[HSE06 hybrid DFT] In2Ga2AlAs5 in I-4m2: computed E_gap = 1.04 eV
[DFT-LDA] RbTlIn2Cl4 in P2/m, #10: G_Hill = 7.98 GPa, Young's modulus (Voigt–Reuss–Hill average) = 21.75 GPa, Poisson's ratio (Voigt–Reuss–Hill average) = 0.364, longitudinal wave speed cL in a polycrystal = 2.876 km/s, transverse sound velocity vt of the polycrystalline aggregate = 1.330 km/s
[GGA-PBEsol] InGa5As6 in P-4m2, #115: volume = 23.5 Å³/atom
[GGA-PBEsol] Sr4SnTe5 in I4/mmm, #139, -0.75% uniaxial strain parallel to [001]: strain-induced change in total energy = 0.568 meV atom⁻¹, uniaxial normal stress (compression negative) = -0.702 GPa
[r²SCAN+D3(BJ)] 1T-VTe2 in P-3m1, #164, (0001) biaxial strain, ε = -1.5%: volume = 25.5 Å³/atom [observed: unstrained VTe2 (C2/m): volume 24.47 Å³/atom (diffraction)]
[DFT-LDA] Bi3O4Cl in P4/mmm, #123, at the lattice parameters of Bi3O4Br: minimum optical phonon frequency ω_min at the Γ point (imaginary modes negative) = 53.05 1/cm, relative permittivity εr (electronic contribution, averaged over directions) = 6.328, polarization-averaged long-wavelength refractive index = 2.515, ne − no = -0.163
[GGA-PBEsol] Ga4TeS3Se2 in Cm, #8 (remark: doubtful: the cell and its end members may not have kept one structure): mixing enthalpy with respect to I41md Ga2S2Se and I41md Ga2Te2Se = 1.584 meV atom⁻¹
[r2SCAN meta-GGA] AgHg2AlTe4 in I-42m, #121: minimum optical phonon frequency ω_min at the Γ point (imaginary modes negative) = 23.28 1/cm